DFT results

V2Ag2MgBaO8 (space group P-3) | SOGGA (remark: doubtful: it includes the strain energy of another functional's geometry) | formation enthalpy -2.1 eV/atom
PtS2, neutral Pt antisite on the S site in a sheet, S-rich limit, 36-atom supercell | r²SCAN | energy of formation 3.4 eV
GaIr4Y4 (space group C2/m), neutral Y vacancy defect (6-fold site), 27-atom supercell | r²SCAN | average nearest-neighbor outward relaxation at the defect site 0.076 Å | largest displacement of a host atom 0.159 Å
MoIr2Co (space group I4/mmm), (100) surface, 5.7 Å film | r²SCAN+rVV10 | magnetic moment 0.6 μB per atom
SnGe3S2Se2 (space group R3m), (11-20) surface plane, 9.8 Å slab | PET-OMat-S (machine-learned potential) | surface energy 0.3 J/m2
CuPt6Sb (space group P4/mmm), substitutional Rh impurity at the Pt site (next to 4 Cu and 8 Pt), site fraction 1/24 | GGA-PBEsol | ΔE_sub 0.3 eV
La2ScInO6 (space group P21/c), (010) surface, 8.5 Å film | r²SCAN+D3(BJ)-ATM | surface energy 1.4 J/m2
Cu15Ni (space group P-6m2), neutral Cu vacancy defect (site 2 of 5), 48-atom supercell | optB88-vdW | electronic density of states near the Fermi level (within about 0.4 eV) 0.354 states/eV per atom
ZnPtSr (space group Pnma) | GGA-PBEsol | frequency of the lowest Γ-point optical mode (negative values denote imaginary frequencies) 51.17 cm⁻¹
Pt4Ca4Si3Ge (space group R3) | SevenNet-l3i5 (machine-learned potential) | bulk modulus B 78 GPa
η-Ti3N2 (space group R-3m) | GGA-PBEsol | bulk modulus B 215 GPa
ThSe (space group Pm-3m), (110) surface, 10.2 Å film | r²SCAN | electronic density of states near the Fermi level (within about 0.2 eV) 1.113 states/eV per atom
AlCo3Mn2 (space group Cmmm), (010) surface plane, 5.9 Å slab | HSE | magnetic moment 2.1 μB per atom
CaAg2S2 (space group P-3m1), Hg substituting for Ag, 1 in 18 | r²SCAN | total spin magnetic moment of the cell 0.926 μB | maximum local spin moment 0.196 μB
CuTa17N18 (space group R3m) | HSE | electronic density of states near the Fermi level (within about 0.4 eV) 0.148 states/eV per atom
PdPt2La3Mg3 (space group P-62m), (10-10) surface plane, 19.8 Å slab | HSEsol | calculated band-gap energy 0.0 eV
TiHfSi (space group P4/nmm), (001) surface plane, 14.5 Å slab | HSE | electronic density of states near the Fermi level (within about 0.2 eV) 0.510 states/eV per atom
TmNaS2 (space group R-3m), substitutional Zr impurity at the Tm site, 25% Zr doping | r²SCAN | electronic density of states near the Fermi level (within about 0.4 eV) 0.340 states/eV per atom | electron spin polarization in an energy window around EF -93.86 % | total spin magnetic moment of the cell 5 μB | maximum local spin moment 1.609 μB
Ga2ZnMn5 (space group I4/mmm) | GGA-PBEsol (remark: doubtful) | atomic volume 12 Å³/atom
Pt2GeSn (space group Pmmn), (100) surface plane, 11.9 Å slab | HSE | work function Φ 4.7 eV
AlFe2Si (space group P4/mmm), (110) surface plane, 15.7 Å slab | GGA-PBEsol | calculated band-gap energy 0.0 eV
orthorhombic SrSnO3 (space group Pnma), Y substituting for Sr, 1 in 8 | r²SCAN | ΔE_sub -0.3 eV
RbGeF2Cl (space group P21/m) | HISS | calculated direct gap Eg,dir 5.243 eV
In5Al2As7 (space group I-4m2), neutral As vacancy (site 3 of 4), 28-atom cell, from the pure elements | r²SCAN+D3(BJ) | energy of formation 3.3 eV
BeAg2SnTe4 (space group I-4) | r²SCAN | formation enthalpy -0.2 eV/atom
Sc2Al2Na4Te3Se5 (space group Cm) | r²SCAN | directionally averaged hole effective mass (harmonic mean) 0.381 m₀ | mixing enthalpy with respect to P2/m Na2AlScTe4 and P2/m Na2AlScSe4 25.73 meV per atom
CoY3 (space group Pnma) | BEEF-vdW | calculated band-gap energy 0.0 eV; vs expt.: band gap 0 eV (a metal, no gap)
wurtzite CdO (space group P63mc) | r²SCAN | calculated band-gap energy 0.2 eV; vs expt.: CdO (Fm-3m): band gap 0.8 eV
IrK2Br6 (space group C2/m), (001) surface plane, 17.8 Å slab | TM (remark: doubtful: it includes the strain energy of another functional's geometry) | surface energy 0.1 J/m2
Mg3RhAg (space group C2/c), In substituting for Mg (next to 2 Ag, 9 Mg and 3 Rh), 1 in 18 | SOGGA | electronic density of states near the Fermi level (within about 0.4 eV) 0.394 states/eV per atom
HfSbSe4 (space group C2/m) | rVV10 | electronic density of states near the Fermi level (within about 0.2 eV) 0.458 states/eV per atom | Hill shear modulus 15.80 GPa | isotropic Young's modulus in the Voigt–Reuss–Hill (VRH) scheme 41.20 GPa | Voigt-Reuss-Hill Poisson ratio ν_VRH 0.304
RuPt5 (space group P4/mmm), (110) surface, 7.7 Å film | vdW-DF-C09 (remark: doubtful: it includes the strain energy of another functional's geometry) | surface energy 2.8 J/m2